DFT results

Crystal & Space group & System & Method & Remark & Result & experiment \\
\hline
RbOsF$_6$ (rubidium osmium fluoride) & No. 166 & on the lattice of CsOsF6 & r²SCAN & without LO-TO splitting & highest zone-center phonon frequency 670 cm-1 & - \\
intermetallic ZrNiCuAl & No. 216 & - & PET-OMat-S (machine-learned potential) & - & lowest optical phonon at the zone centre (negative if imaginary) 120.9 cm⁻¹ & - \\
Bi1 In2 S3 Se1 Y1 & No. 6 & - & DFT-LDA & doubtful: it includes the strain energy of another functional's geometry & formation energy -0.9 eV/atom & - \\
NbW3S2Se6 & P3m1 & - & r²SCAN+D3(BJ) & - & density 8.107 g/cm³; mean distance to the nearest neighbour 2.505 Å; lattice constant a 3.300 Å; lattice constant c 25.67 Å; mean distance from the W site to its 6 nearest neighbours 2.497 Å & - \\
Ge1 O8 Sn3 & No. 115 & at 2.5 GPa & HSE12s & - & lowest optical phonon at the zone centre (negative if imaginary) 57.36 cm⁻¹ & - \\
Al2 As1 Sb1 & No. 25 & - & GGA-PBEsol & - & volume 26 Å³/atom & - \\
InAlCl6 & C2 & -0.5% biaxial strain in the (001) plane & r²SCAN+D3(BJ) & - & volume 24 Å³/atom & - \\
Ga1 In1 P1 Sb1 & No. 31 & - & r²SCAN & - & density of states within about 0.2 eV of the Fermi level 0.017 states/eV per atom & - \\
PbSb2O6-type calcium metaantimonate & No. 162 & -4.5% biaxial strain in the (0001) plane & rev-vdW-DF2 & doubtful & hole mass (harmonic mean over directions) 2.321 m_e & - \\
Pb4 S3 Se2 Sn1 & No. 107 & - & PET-OMAD-S (machine-learned potential) & - & elastic constant C44 10.16 GPa; Poisson's ratio (Hill average) 0.305; longitudinal speed of sound in a polycrystal 3.300 km/s; transverse speed of sound in a polycrystal 1.747 km/s; elastic Debye temperature 195.3 K & - \\
TaVCu6Zn4 & I4/mmm & - & GGA-PBEsol & - & volume 13 Å³/atom & - \\
intermetallic YV$_2$Al$_4$ & No. 139 & on the lattice of YNb2Al4 & GGA-PBEsol & - & phonon-limited resistivity at 300 K 41 μΩ cm & - \\
Hg1 Se1 Sn1 Te1 & No. 8 & - & r²SCAN & without LO-TO splitting & highest zone-center phonon frequency 158 cm-1 & - \\
Rb2TeBr3Cl3 & Cm & - & MACE-MPA-0 (machine-learned potential) & - & formation energy -1.3 eV/atom & - \\
intermetallic TaPt$_2$ & No. 139 & - & r²SCAN & - & volume 16 Å³/atom & TaPt2 (Cmcm): volume = 15.90 Å³/atom (diffraction) \\
NbV3Au4 & I4/mmm & - & r²SCAN & - & density 13.09 g/cm³; mean distance to the nearest neighbour 2.843 Å; lattice constant a 5.685 Å; lattice constant c 8.112 Å; mean distance from Nb to its 12 nearest neighbours 2.851 Å; mean distance from V to its 12 nearest neighbours 2.851 Å & - \\
Cs$_4$ZnP$_2$ (cesium zinc phosphide) & No. 166 & -0.8% biaxial strain in the (0001) plane & HSE & - & calculated smallest direct gap 1.861 eV & - \\
F6 Na8 S1 & No. 148 & - & r²SCAN+D4 & - & formation energy -2.5 eV/atom & - \\
BaCoNiP$_2$ (barium cobalt nickel phosphide) & No. 119 & - & vdW-DF2 & - & volume 20 Å³/atom & - \\
intermetallic NbAu$_3$ & No. 129 & - & MACE-MPA-0 (machine-learned potential) & - & volume 18 Å³/atom & - \\
BBr$_3$ (boron bromide) & No. 176 & at 1 GPa & PET-OMAD-S+D3(BJ) (machine-learned potential) & - & lowest optical phonon at the zone centre (negative if imaginary) 46.30 cm⁻¹ & - \\
intermetallic Mo$_2$IrNi & No. 25 & - & PET-OMat-S (machine-learned potential) & - & lowest optical phonon at the zone centre (negative if imaginary) 95.18 cm⁻¹ & - \\
CsLiZnO$_2$ (cesium lithium zinc oxide) & No. 156 & - & B1WC & - & calculated band gap 3.2 eV & - \\
intermetallic Sr$_3$CaBi$_6$ & No. 5 & - & GGA-PBEsol & - & formation energy -0.7 eV/atom & - \\